Computed values

HSE06 predicts that Al7Be8MnN24Si8 in P1 has a calculated bandgap of 3.0 eV.
HSE06 gives O5Sc2Sn in C2/c a calculated bandgap of 4.2 eV.
HSE06 predicts that InRuO4 in P21/c has a calculated bandgap of 1.8 eV.
r2SCAN gives hafnium orthosilicate in I4_1/amd a calculated bandgap of 6.0 eV. In the lab, HfSiO4 (amorphous) shows a band gap of 6.0 eV.
r2SCAN+D4 gives Bi2GeTe4 in R-3m a calculated bandgap of 0.9 eV. In the lab, Bi2GeTe4 (R-3m) shows a band gap of 0.2 eV.
r2SCAN predicts that AuMg2Pd3 in P2_1/m has a calculated bandgap of 0.0 eV.
HSE06 gives Pb3(PO4)2 in C2/c a calculated bandgap of 4.6 eV.
HSE06 predicts that Ag7Cr8CuHf8S32 in Fmm2 has a calculated bandgap of 1.6 eV.